Calculated properties

zinc-blende Si0.5Ge0.5, at 1.5 GPa / PET-OMAD-S (machine-learned potential) (remark: without LO-TO splitting) / top zone-centre optical mode: 411 cm-1; vs lab value: Si0.5Ge0.5 (diamond-type random alloy, Fd-3m): highest zone-centre phonon 490 cm⁻¹ (film, 300 K, Raman scattering)
monoclinic Br2H4NiO2 (C2/m) / DFT-PBEsol (remark: without LO-TO splitting) / top zone-centre optical mode: 3426 cm-1
monoclinic AlAs3In3N (Cm) / DFT-r2SCAN (remark: without LO-TO splitting) / top zone-centre optical mode: 606 cm-1
In3Ga2As2Sb3 (R3m) / SevenNet-0 (machine-learned potential) (remark: without LO-TO splitting) / top zone-centre optical mode: 196 cm-1
orthorhombic In2La3 (Immm), -2.4% biaxial strain in the (010) plane / DFT-HSE06 (remark: without LO-TO splitting) / top zone-centre optical mode: 152 cm-1
ScZnRhO4 (Imma), +1.5% biaxial strain in the (100) plane / DFT-PBEsol (remark: without LO-TO splitting) / top zone-centre optical mode: 627 cm-1
cubic CoGeMn2 (F-43m), +1.5% shear strain between [110] and [001] / MACE-MPA-0 (machine-learned potential) (remark: without LO-TO splitting) / top zone-centre optical mode: 247 cm-1
tetragonal HfSbZn2 (I-4m2) / MACE-MPA-0 (machine-learned potential) (remark: without LO-TO splitting) / top zone-centre optical mode: 166 cm-1
IrRuGe (P-62m) / DFT-PBEsol (remark: without LO-TO splitting) / top zone-centre optical mode: 304 cm-1
Ca3Se2Te (P-3m1) / PET-OMAD-S (machine-learned potential) (remark: without LO-TO splitting) / top zone-centre optical mode: 245 cm-1
monoclinic CrMgO4 (P21/c), on the lattice of MgMoO4 / DFT-HSE06 (remark: without LO-TO splitting) / top zone-centre optical mode: 1018 cm-1
orthorhombic ordered Hf0.5Zr0.5GeO4 (Cmmm) / DFT-PBEsol (remark: without LO-TO splitting) / top zone-centre optical mode: 787 cm-1
hexagonal MoO3 (P63), +2.4% biaxial strain in the (10-10) plane, other dimensions held / DFT-r2SCAN (remark: without LO-TO splitting) / top zone-centre optical mode: 977 cm-1; vs lab value: unstrained MoO3 (Pnma): highest zone-centre phonon 996 cm⁻¹ (298 K, b_u Mo-O stretch, infrared)
orthorhombic CaCu2GeS2Te2 (Fmm2) / DFT-PBEsol (remark: without LO-TO splitting) / top zone-centre optical mode: 366 cm-1
trigonal GaHgI (P3m1) / rev-vdW-DF2 (remark: without LO-TO splitting) / top zone-centre optical mode: 93 cm-1
orthorhombic Al5Mo3 (Cmmm) / DFT-PBEsol (remark: without LO-TO splitting) / top zone-centre optical mode: 398 cm-1